Simulation summary

When the gas-phase reaction CuCl(PEt3) → CuCl + PEt3 is calculated with r2SCAN-D4//PBE0-D3(BJ) (remark: this method missed its lab check), the bond dissociation enthalpy (BDE) at 298 K is 258.8 kJ mol⁻¹.
We ran HSE06 ΔSCF on r2SCAN+rVV10 geometries on a surface Si atom (bonded to 3 Si, and to Si of the adsorbate; 0.4 Å below the adsorbate-free surface's top heavy atom; one of 2 alike) beside reacted SiCl2 (split into ClSi (on Si) and Cl (on Si)) on bare Si(100), with buckled dimers (p(2×2)) (coverage 0.85 per nm²) (remark: its lab check passed, but had no case like this; other products may be lower) and found that its Si 2p3/2 core ionization energy (relative to the vacuum level of the surface with no adsorbate, calibrated using one experimental peak) is 104.63 eV and its Si 2p3/2 core-level shift with respect to the substrate line is 0.34 eV.
We ran LDA on wurtzite ZnO with Be on 33.3% of the cation sites (stress-free, one quasi-random Zn32Be16O48 cell, lowest unconstrained path found for polarization reversal in 48 formula units) (remark: not checked against measurements) and found that its ferroelectric switching barrier is 59.7 meV per formula unit.
We ran r²SCAN on Pd₅TlAs (P4/mmm) and found that its unit-cell edge length a is 4.033 Å and its unit cell dimension c is 7.107 Å. Measurements on it find a = 4.001, c = 7.043 Å (powder XRD).
We ran r2SCAN ΔSCF on r2SCAN+rVV10 geometries on an O atom (in HO2; bonded to O, and to 2 Zr of the surface; accepting an H bond from O) of reacted H2O2 (split into HO2 (on Zr) and H (on O)) on OH-terminated m-ZrO₂(1̄11) (4.5 bridging OH nm⁻²) (coverage 0.75 per nm²) (remark: not checked against measurements; other products may be lower) and found that its initial-state part of the O 1s shift (relative to O bonded to H and O in gaseous H2O2) is -0.72 eV.
When CH₃CH₂CH₃* dissociation to CH₃CH₂CH₂* + H* on Si-terminated IrSi(011) (cell axes ordered b < a < c) is calculated with harmonic transition-state theory on RPBE//rev-vdW-DF2, the common logarithm of the rate constant of the back reaction in s⁻¹ per site, at 300 °C and unit coverages is 0.4 and the log₁₀ of the surface reaction probability per collision from the gas phase at 300 °C is -15.7.
We ran HSE06-D3(BJ)//r2SCAN+rVV10 on the etch step PF3(g) → F (on 1 Hf) + PF2 (on 1 O) (PF3 breaking its P-F bond) on clean surface of amorphous HfO₂ (1.19 nm² cell) (remark: not checked against measurements; a lower path may exist; one patch of a glass that a learned potential made) and found that its E_a from the adsorbed state is 0.17 eV, its ΔE_TS (relative to the separated reactants) is -0.64 eV and its reverse barrier is 1.47 eV.
We ran r²SCAN on a Zn atom (bonded to 5 O; 3.03 Å from the defect) at interstitial H (charge +1; as a hydroxyl; nearest metals Ga at 2.5 Å, Zn at 2.6 Å, Zn at 2.6 Å, Ga at 2.7 Å and In at 2.7 Å) in amorphous In-Ga-Zn oxide (In:Ga:Zn = 1:1:2) (remark: such values missed their lab check; a learned potential made the glass) and found that its ⁶⁷Zn quadrupole coupling C_Q (eQV_zz/h) is -33.4 MHz and its asymmetry parameter of the nuclear quadrupole interaction is 0.81.
We ran detailed balance with unit sticking on r2SCAN+rVV10//rev-vdW-DF2 on Rh(EtCp)(CO)2 adsorbed on Rh(111) (remark: the same calculation in rev-vdW-DF2 missed its lab check on binding energies; the slab's lower magnetic state isn't used) and found that its log10 of the thermal desorption rate constant k_des in s⁻¹ at 200 °C is -22.2, its log10 of the thermal desorption rate constant k_des in s⁻¹ at 300 °C is -15.1 and its log10 of the thermal desorption rate constant k_des in s⁻¹ at 400 °C is -10.1.
When a surface Ru atom (bonded to 9 Ru, and to Cl of the adsorbate; level with the adsorbate-free surface's top heavy atom) beside intact adsorbed SiMe3Cl on pristine Ru(0001) (coverage 0.99 per nm²) is calculated with r2SCAN+rVV10 (remark: at best metastable, as a reacted form is lower), the lower end of the Ru–Ru bond-length range is 2.60 Å, the longest Ru-Ru bond distance is 2.73 Å and the surface–adsorbate Ru–Cl bond length is 2.54 Å.
We ran B2GP-PLYP-D3(BJ)//ωB97X-D3(BJ) on the gas-phase dissociative ionization e⁻ + TiCl2(NMe2) → TiCl(NMe2)⁺ + Cl + 2 e⁻ (remark: not checked against measurements) and found that its minimum energy thermochemically required for the reaction at 0 K is 11.56 eV.
We ran r2SCAN-D4//ωB97X-D3(BJ) on the gas-phase dissociative electron attachment e⁻ + V(O)Me → VO + CH3⁻ (remark: not checked against measurements) and found that its minimum energy thermochemically required for the reaction at 0 K is 2.32 eV.
We ran TASK on near-interface indium vacancy in a-HfO₂/a-In₃GaZn₂O₈ (3.2 Å into the amorphous In3GaZn2O8 from interface 1) (remark: one site in one model; a metastable level in HSE06; the glass itself may hold the carrier; the same calculation in HSE06 missed its lab check) and found that its ε(-1/-2) − E_VBM, a-In₃GaZn₂O₈ is 0.80 eV and its ε(-2/-3) − E_VBM, a-In₃GaZn₂O₈ is 0.57 eV.
When Co_3/1T-SnS₂ (monolayer) (lowest form found, including any reaction with the surface) is calculated with rev-vdW-DF2 (remark: the same calculation in r2SCAN+rVV10 missed its lab check; an atom lies within the surface; it reacts with the surface, and a lower structure may well be missing; its magnetic state differs between methods), the cluster binding energy per atom vs. separated adatoms on the surface (positive = bound) is 0.39 eV, the formation energy per metal atom (reference: bulk metal) is 0.27 eV and the binding energy per atom relative to free atoms (positive = bound) is 4.90 eV.
We ran HSE06 on r2SCAN geometries on an O atom (bonded to 3 In; 3.48 Å from the defect) at an O vacancy (charge +2; the missing O was bonded to 2 In, 1 Ga and 1 Zn; nearest metals Ga at 2.1 Å, In at 2.4 Å, In at 2.5 Å, Zn at 2.7 Å and In at 3.0 Å) in amorphous In-Ga-Zn oxide (In:Ga:Zn = 4:2:3) (remark: such values missed their lab check; a learned potential made the glass) and found that its ¹⁷O quadrupolar coupling constant C_Q is 5.87 MHz.
When a C atom (in C2H6Al; bonded to 3 H and Al, and to W of the surface) of reacted AlMe2Cl (split into C2H6Al (on W) and Cl (on W)) on pristine W(110) (coverage 0.88 per nm²) is calculated with RPBE ΔSCF on r2SCAN+rVV10 geometries (remark: its lab check passed, but had no case like this; other products may be lower), the C 1s core-level binding energy relative to E_F (calibrated against one experimental peak) is 283.46 eV.
We ran HSE06 on r2SCAN geometries on an In atom (bonded to 6 O at 2.08 to 2.31 Å) in amorphous In₂O₃ (defect-free, quenched sample 1) (remark: such values missed their lab check, which had only other elements; a learned potential made the glass) and found that its ¹¹⁵In quadrupolar coupling constant C_Q is 248 MHz.
When an O atom (bonded to 1 In and 3 Zn at 1.94 to 2.13 Å) in a-InGaZnO₄ cooled at a rate of 270 × 10¹² K/s (defect-free, quenched sample 1) is calculated with LAK on r2SCAN geometries (remark: such values missed their lab check; a learned potential made the glass), the ¹⁷O quadrupolar coupling constant C_Q is -2.07 MHz.
When near-interface oxygen vacancy in a-Al₂O₃/a-InGaZn₄O₇ (1.0 Å into the amorphous InGaZn4O7 from interface 1) is calculated with r²SCAN (remark: one site in one model; shallow levels aren't counted; a lower structure may be missing), the charge state stable throughout the band gap of amorphous InGaZn₄O₇ is 2 e.
When hexagonal wurtzite GaN (stress-free, uniform polarization reversal through the layered hexagonal structure) is calculated with PBEsol (remark: the same calculation in r2SCAN+rVV10 missed its lab check; real films switch at far lower fields), the intrinsic coercive field from the maximum slope of the switching path, forward is 39.2 MV/cm and the homogeneous-switching coercive field from the path's steepest slope, backward is 39.4 MV/cm.
When As substituting for one Ru atom at a depth of 4.3 Å in Al-terminated RuAl(100) is calculated with r2SCAN+rVV10 on rescaled rev-vdW-DF2 geometries (remark: the same calculation in rev-vdW-DF2 missed its lab check on pure metals), the As-on-Ru defect formation energy E_f (chemical potentials: gas-phase AsH₃ − 3/2 H₂ for As, elemental solid for Ru) is 0.53 eV.
When the model's only O atom bonded to two Hf and two Ru in the amorphous HfO2 in a stack of amorphous HfO2 between Ru(0001) electrodes is calculated with PBEsol on r2SCAN geometries (remark: atoms' shifts narrowly missed their lab check; one small model of the interface; the stack has a lower, rebuilt form; the shift's zero is unsure by a few tenths of an eV), the initial-state O 1s binding-energy shift (relative to the mean line 3 to 5.5 Å from the metal in the amorphous HfO2) is 0.96 eV.
We ran r2SCAN+rVV10 on the reaction Mg-O + H2O → Mg-OH + H-O of one molecule with one Mg-O bond in a-MgSiO₃ (at one 3.04 Å bond picked as typical, with the attacked Mg bonded to 5 O, and the leaving O to 2 Si at angles of 77° and 149° to the bond) (remark: not checked against measurements; a learned potential made the glass; other bonds change too; the search is unsure in glasses with a metal; counted from a lower form of the glass) and found that its energy of the molecular precursor state relative to the gas-phase molecule plus the empty glass is -0.96 eV.
When a surface Si atom (bonded to 3 N, and to C of the adsorbate; 0.2 Å below the adsorbate-free surface's top heavy atom) beside intact adsorbed RuCp2 on pristine (0001) facet of β-phase Si₃N₄ (coverage 0.67 per nm²) is calculated with r2SCAN ΔSCF on r2SCAN+rVV10 geometries (remark: its lab check passed, but had no case like this; the surface is metastable, as it has a lower form; partly dissociated, with a bond stretched by over 18%), the Si 2p3/2 core ionization energy (relative to the vacuum level of the surface with no adsorbate, calibrated using one experimental peak) is 106.59 eV, the Si 2p3/2 core-level shift with respect to the substrate line is -0.22 eV, the Si 2p3/2 CLS in the initial-state approximation, relative to the substrate peak is -0.03 eV and the Si 2p3/2 XPS shift due to final-state effects, measured from the substrate's own peak is -0.19 eV.
We ran harmonic transition-state theory on optB88-vdW//rev-vdW-DF2 on Si₃H₈* → SiH₃SiH₂* + SiH₃* on Si-terminated CoSi₂(111) (remark: the same calculation in rev-vdW-DF2 missed its lab check on barriers) and found that its log₁₀ of the surface reaction probability per collision from the gas phase at 300 °C is -7.1.
We ran transition-state theory on r2SCAN+rVV10 on MoO2Cl2 adsorbed on a full inhibitor layer of methanethiol (bound by MeSH + OH* → CH3S* + H2O; 4.5 per nm²) on amorphous Al₂O₃ film surface with an areal OH density of 7.2/nm² (1.11 nm² cell, gas at 10 Pa) (remark: not checked against measurements; one patch of a glass that a learned potential made; the slab has a lower form; with estimated vibrations) and found that its lg θ_eq for molecular adsorption at 400 °C, with no reactions considered is -5.7.
When the gas-phase oxidative addition RhCp(CO) + HI → RhHCpI(CO) is calculated with r2SCAN-D4//ωB97X-D3(BJ) (remark: the same calculation in ωB97M-V missed its lab check on transition metals' reaction enthalpies), the reaction enthalpy ΔH_r (298 K) is -224.9 kJ mol⁻¹.
We ran r²SCAN on an O atom (bonded to 1 In, 1 Ga and 1 Zn; to 1 In, 1 Ga and 2 Zn without the defect; 2.49 Å from the defect) at an O vacancy holding one H (charge -1; as H on metal; the missing O was bonded to 2 In, 1 Ga and 1 Zn; nearest metals In at 2.0 Å, In at 2.2 Å, Ga at 2.2 Å, Zn at 2.3 Å and Ga at 3.5 Å) in amorphous phase of In-Ga-Zn-O with 1:3:2 cation stoichiometry (remark: such values missed their lab check; a learned potential made the glass; metals trap two of the electrons, and in HSE06 such forms are almost never as stable as charge +1) and found that its ¹⁷O quadrupolar coupling constant C_Q is 4.38 MHz and its asymmetry parameter of the nuclear quadrupole interaction is 0.29.
When theta-CuGa2 (P4/mmm) ((001) top surface, current along [100], single crystal with fully diffuse surfaces) is calculated with r2SCAN + a Boltzmann size-effect model (remark: not checked against measurements; its bulk resistivity comes from a calculation that missed its lab check), the thin-film resistivity at 295 K and 5 nm thickness is 12.1 μΩ-cm, the thin-film resistivity at 295 K and 10 nm thickness is 9.35 μΩ-cm and the thin-film resistivity at 295 K and 20 nm thickness is 7.84 μΩ-cm.
We ran LC-ωPBE on a near-interface Ga dangling bond backed by three N, Si₃N₄ on the polar faces of Al₀.₂₅Ga₀.₇₅N (0.6 Å into the Al0.25Ga0.75N from interface 1, the metal face, (0001), of Al0.25Ga0.75N against Si3N4, total charge 0, reaction: Ga• + H2 → Ga-H + H) (remark: one path at one site in one model; the released atom ends up bonded, not free; an end point may not be fully relaxed; the path dips below its start; not checked against measurements) and found that its E_FS − E_IS is 0.19 eV.
We ran PBE0-D3(BJ)//ωB97X-D3(BJ) on the gas-phase dissociative electron attachment e⁻ + AsOCl → AsCl⁻ + O (remark: not checked against measurements) and found that its minimum energy thermochemically required for the reaction at 0 K is 3.74 eV.
We ran scalar-relativistic ωB97M-V on an isolated neutral Co–Ta atom pair (lowest electronic state found, relative to the separate atoms) (remark: not checked against measurements) and found that its two-body interaction energy at 0.7 Å separation is 689.7 eV, its two-body interaction energy at 0.8 Å separation is 380.2 eV and its two-body interaction energy at 0.9 Å separation is 216.4 eV.